Computed values

At the r²SCAN level, Pt2GeSi2 (space group P21/m) shows a ρλ product along the least favorable axis of 29.7 ×10⁻¹⁶ Ω m². According to r²SCAN, CsBe2H5 (space group P4_132) has a density of states effective mass for electrons of 6.4 m_e, a 300 K effective density of conduction-band states N_C of 4.1e+20 per cm³, a splitting between the lowest and second-lowest conduction bands of 0.00 eV, an effective mass of a hole (m*_h) of 3.3 m_e, a hole DOS mass m_dh of 7.5 m_e and a N_v at 300 K of 5.1e+20 per cm³. According to r²SCAN, CaNi2As2 (space group P-3m1) has a wavelength at the reflectance minimum of 400 nm and a reflectivity at the dip wavelength of 22 %. According to r2SCAN+rVV10, Ca(SH)Br (space group P6_3mc) has a volume of 24.4 Å3/atom. At the r²SCAN level, strontium dialuminate (space group Pmn2_1) shows a hole effective mass along c of 5.0 m_e, a b-axis hole mass m_h,b of 10 m_e and an effective hole mass parallel to a of 15 m_e. Experiment gives MnCl2·4H2O (P21/c) a volume of 10.82 Å³/atom (293 K, diffraction). According to r2SCAN+U+rVV10, α-MnCl2·4H2O has a volume of 10.2 Å3/atom. According to r²SCAN, PtZn2 (space group Pnma) has a ρλ product along the least favorable axis of 24.4 ×10⁻¹⁶ Ω m². At the r²SCAN level, Pd6PtCu5 (space group Cmmm) shows a CIE 1976 lightness of 84, a CIELAB red-green coordinate a* of 0.00, a color parameter b* of 6 and a C* (CIELAB color) of 6. At the r²SCAN level, Cd2OS (space group Pnma) shows a Cd 4d PDOS per atom integrated over occupied states of 9.9, a Cd 4d-band center vs. VBM (occupied states) of -7.45 eV, an O 2p PDOS per atom integrated over occupied states of 5.3, an O 2p-band center vs. VBM (occupied states) of -2.42 eV, a S 3p PDOS per atom integrated over occupied states of 5.2 and a S 3p-band center vs. VBM (occupied states) of -2.06 eV. According to r2SCAN+rVV10, Zn(H2SO4)2(HSO4)2 (space group P2_1/c) has a hole band mass in a direction inclined at 5° to [100] of 2.5 m_e and a hole effective mass at 5° from the c* axis of 22 m_e. At the r²SCAN level, SrCu5Si2 (space group Immm) shows a ρλ product along the least favorable axis of 15.6 ×10⁻¹⁶ Ω m². At the r²SCAN level, Eu(OH)2·H2O (space group P21/m) shows a Bader volume averaged over Eu sites of 18.0 Å³, a Bader volume averaged over O sites of 15.7 Å³ and a Bader volume averaged over H sites of 2.4 Å³. At the r²SCAN level, VNi15Cu4 (space group P4/mmm) shows a density of electronic states at ε_F of 0.80 per eV per atom. According to r²SCAN, La3Ni8Sn (space group R3m) has an average Bader charge of La of 1.17 e, an average Bader charge of Ni of -0.44 e and an average Bader charge of Sn of 0.04 e. According to HSE, Nb2Se9 (space group C2/c) has a computed minimum direct energy gap of 1.45 eV and a computed energy gap including spin-orbit interaction of 1.39 eV. According to r²SCAN, MgGe2O5 (space group P-1) has a hole effective mass at 25° from the c* axis of 3.1 m_e, an effective hole mass along a direction tilted 19° from the normal to the b–c plane of 3.7 m_e and an effective mass of holes at 28° to the b-axis of 8.7 m_e. At the r2SCAN+rVV10 level, NiPtSe4 (space group P2/m) shows a ΔH_f of -0.38 eV atom⁻¹. At the r2SCAN+rVV10 level, C12H8CdN2O5 (space group P-1) shows a bulk modulus of 33 GPa. According to r²SCAN, RbKSrCl4 (space group I4mm) has a bandgap (r2SCAN, SOC not included) of 5.29 eV. At the r²SCAN level, VFeAu (space group I4mm) shows an EFG tensor eigenvalue V_zz for V of 0.50 ×10²¹ V/m², a V quadrupolar asymmetry parameter η_Q of 0.00, a V quadrupolar coupling constant C_Q (absolute value) of 0.635 MHz, a highest NQR transition frequency for V of 0.136 MHz, an EFG tensor eigenvalue V_zz for Fe of 0.20 ×10²¹ V/m² and a Fe quadrupolar asymmetry parameter η_Q of 0.00. According to r2SCAN shifted to the HSE06 gap, LiAgPd2F6 (space group R3) has a static refractive index n(0) of 1.83, an electronic part of the relative permittivity (ε_el) of 3.36, a refractive index at 589 nm of 1.92, a birefringence Δn at long wavelengths of 0.026, a birefringence Δn at 589 nm of 0.033 and an Abbe number V_d of 12. At the HSE level, TeSe2 (space group P1) shows a computed minimum direct energy gap of 1.74 eV, a computed energy gap including spin-orbit interaction of 1.46 eV and a computed E_g^dir (with SOC) of 1.62 eV. At the r²SCAN level, Ca3In4Ge2 (space group P-62m) shows a reflectance at 450 nm of 60 %, a reflectance at 550 nm of 61 %, a reflectance at 633 nm of 60 % and a reflectance at 650 nm of 59 %. At the r²SCAN level, BaMgIrO6 (space group P312) shows a Bader volume averaged over Ba sites of 25.7 Å³, a Bader volume averaged over Mg sites of 4.5 Å³, a Bader volume averaged over Ir sites of 9.8 Å³ and a Bader volume averaged over O sites of 15.7 Å³.